Computed values

YScN₂ (space group P4/mmm, #123) / PBE / calculated ε(lowest unoccupied) − ε(highest occupied) 0.000 eV
GeSiO4 (space group P21/c), (001) surface, 9.4 Å film / PBEsol / electron affinity (EA) 4.53 eV
NbWSi₄(100) surface (space group C2/m, #12), 4.0 Å thick layer / rSCAN / electron work function 4.49 eV
TaWMo₂N₄ (space group P3m1, #156), neutral nitrogen vacancy (next to 1 Mo and 3 W), cell size N_atoms = 32 / PBE / density of states N(E) averaged over approximately EF ± 0.4 eV 0.607 states/eV per atom
orthorhombic platinum monogermanide(100) surface, 11.7 Å thick layer / PBE / mean nearest-neighbor separation 2.505 angstrom / z_max − z_min of the slab's atomic positions 10.84 angstrom / minimum distance between any two atoms 2.464 angstrom
HfVN2 (space group P-6m2), (11-20) surface, 4.4 Å film / r2SCAN / electron work function 3.65 eV
K₃AuSi₄ (space group Pmmn, #59) / PET-MAD-S 1.6 (machine-learned potential) / GH 11.51 GPa / Hill Young's modulus EH 29.83 GPa / highest zone-center phonon frequency of the computed cell 461.7 cm^-1 / Hill-averaged Poisson ratio 0.296 / aggregate compressional wave velocity VP 3.611 km/s / transverse acoustic velocity vT in polycrystalline form 1.945 km/s
BaFe₂P₂(100) surface (space group I4/mmm, #139), 7.6 Å thick layer / PBEsol (remark: doubtful) / electron work function 3.92 eV
TiPdGe (space group P-62m, #189) / PBE / V/N 15.9 Å³ per atom; vs measured: volume = 15.52 Å³/atom (293 K, diffraction)
TiSn2Se6 (space group P-3m1), neutral Li interstitial, 36-atom cell, from the pure elements / PET-OMat-S+D3(BJ) (machine-learned potential) / formation enthalpy -1.83 eV
HgZn₄As₃ (space group P4/mmm, #123), neutral mercury interstitial, cell size N_atoms = 32 / r2SCAN+rVV10 / density of states N(E) averaged over approximately EF ± 0.4 eV 0.236 states/eV per atom
Ba₂TiRuO₆ (space group P4/mmm, #123) / PBE / density of states N(E) averaged over approximately EF ± 0.4 eV 0.416 states/eV per atom
W2S3Se (space group Pmn21) / LDA / hole effective mass (harmonic mean over directions) 0.665 m_e
GeSb₂Se₄ (space group R3m, #160) / rev-vdW-DF2 (remark: doubtful) / calculated lowest direct band-gap energy E_dir 0.426 eV
TiGeO4 (space group Cmmm), (010) surface, 13.0 Å film / SevenNet-l3i5 (machine-learned potential) / surface energy γ 0.74 J/m²
CaCuP(11-20) surface (space group P6₃/mmc, #194), 4.0 Å thick layer / r2SCAN / electron affinity (EA) 2.76 eV
Cr₅Te₈ (space group C2/m, #12), titanium-for-chromium substitution (7-fold site), 1 out of 10 / LDA / density of states N(E) averaged over approximately EF ± 0.4 eV 0.536 states/eV per atom / spin polarization around the Fermi energy 14.78 % / net spin magnetisation per cell 14.08 μ_B / max. atomic spin moment ms 2.614 μ_B
Cd₄Zn₂Te₃S₃ (space group C2, #5) / r2SCAN / highest zone-center phonon frequency of the computed cell 271.7 cm^-1 / ΔE_mix vs. C2 Cd₂ZnTe₃ and C2 Cd₂ZnS₃ 46.69 meV per atom
Li₂CdSiGe₂(11-20) surface (space group R3m, #160), 6.5 Å thick layer / PBE / surface energy γ 0.44 J/m²
BiSbSe₃, neutral selenium vacancy (next to 3 Bi and 3 Sb) in a sheet, cell size N_atoms = 35 / LDA / electron affinity (EA) 4.65 eV
VTaC₂ (space group I4₁/amd, #141), molybdenum-for-tantalum substitution, 1 out of 8 / PET-OMat-S (machine-learned potential) / substitution energy 1.25 eV
MgGeO2 (space group Pnma), (001) surface, 10.1 Å film / r2SCAN / surface energy γ 0.52 J/m²
Nb2RuPt (space group P4/mmm), (110) surface, 8.1 Å film / r2SCAN / mean nearest-neighbor separation 2.666 angstrom / z_max − z_min of the slab's atomic positions 6.097 angstrom / minimum distance between any two atoms 2.590 angstrom
CdCl2-type cobalt chloride, sheet, 4 ML / rev-vdW-DF2 / ionization energy 6.39 eV